Computed values

- TiMoN in P3m1, no. 156: PET-OMat-S (machine-learned potential) Hill shear modulus 103.0 GPa, isotropic Young's modulus in the Voigt–Reuss–Hill (VRH) scheme 267.8 GPa, elastic stiffness constant C11 412.0 GPa, elastic stiffness constant C12 106.7 GPa, elastic stiffness constant C13 147.7 GPa, elastic stiffness constant C33 384.4 GPa
- InAlN2 in R3m: DFT (PBEsol) Hill shear modulus 74.81 GPa, isotropic Young's modulus in the Voigt–Reuss–Hill (VRH) scheme 194.5 GPa, elastic stiffness constant C11 278.0 GPa, elastic stiffness constant C12 103.7 GPa, elastic stiffness constant C13 89.20 GPa
- antifluorite Mg2Si, -1.5% axial strain in the [001] direction: DFT (PBEsol) Hill shear modulus 45.20 GPa, isotropic Young's modulus in the Voigt–Reuss–Hill (VRH) scheme 107.9 GPa, strain energy Es 1.804 meV/atom, uniaxial stress σ (positive in tension) -1.663 GPa, isotropic Poisson ratio (VRH) 0.193, longitudinal acoustic velocity (polycrystalline average) 7.639 km/s [measured: unstrained Mg2Si (Fm-3m): shear modulus = 47.6 GPa (single crystal, isotropic average of measured single-crystal elastic constants), Young's modulus = 110 GPa (resonant ultrasound), Poisson's ratio = 0.18]
- ZnSiN2 in R-3m, no. 166: PET-OMAD-S (machine-learned potential) Hill shear modulus 121.0 GPa, isotropic Young's modulus in the Voigt–Reuss–Hill (VRH) scheme 314.1 GPa, elastic stiffness constant C11 532.2 GPa, elastic stiffness constant C12 144.8 GPa, elastic stiffness constant C13 113.2 GPa, elastic stiffness constant C33 523.8 GPa
- wurtzite InN: DFT (PBEsol) Hill shear modulus 53.77 GPa, isotropic Young's modulus in the Voigt–Reuss–Hill (VRH) scheme 142.5 GPa, elastic stiffness constant C11 214.7 GPa, elastic stiffness constant C12 107.1 GPa, elastic stiffness constant C13 89.12 GPa, elastic stiffness constant C33 222.3 GPa [measured: C12 = 104 GPa (298 K); InN (P63mc): C11 = 225 GPa (film, grazing-incidence inelastic x-ray scattering), C13 = 108 GPa (film, grazing-incidence inelastic x-ray scattering), C33 = 265 GPa (film, grazing-incidence inelastic x-ray scattering)]
- rock salt BaO: DFT-LDA Hill shear modulus 40.71 GPa, isotropic Young's modulus in the Voigt–Reuss–Hill (VRH) scheme 105.5 GPa, elastic stiffness constant C11 156.2 GPa, elastic stiffness constant C12 51.37 GPa, elastic stiffness constant C44 34.35 GPa [measured: shear modulus = 35.55 GPa (rock salt, single crystal, 298 K, Hill average from single-crystal constants, ultrasonic pulse), C11 = 126.1 GPa (experimental value quoted from Madelung's handbook), C12 = 48.1 GPa (single crystal, 293 K, ultrasonic), C44 = 34 GPa (NaCl structure)]
- scheelite-type PbWO4 in I41/a, no. 88: PET-OMAD-S (machine-learned potential) Hill shear modulus 23.05 GPa, isotropic Young's modulus in the Voigt–Reuss–Hill (VRH) scheme 62.32 GPa, elastic stiffness constant C11 106.5 GPa, elastic stiffness constant C12 68.68 GPa, elastic stiffness constant C13 50.12 GPa, elastic stiffness constant C33 89.03 GPa
- half-Heusler TiCoSb in F-43m: DFT (PBEsol) Hill shear modulus 81.81 GPa, isotropic Young's modulus in the Voigt–Reuss–Hill (VRH) scheme 209.1 GPa, elastic stiffness constant C11 286.1 GPa, elastic stiffness constant C12 92.00 GPa, elastic stiffness constant C44 72.97 GPa [measured: Young's modulus = 196 GPa (half-Heusler, polycrystal, spark plasma sintered, PEM)]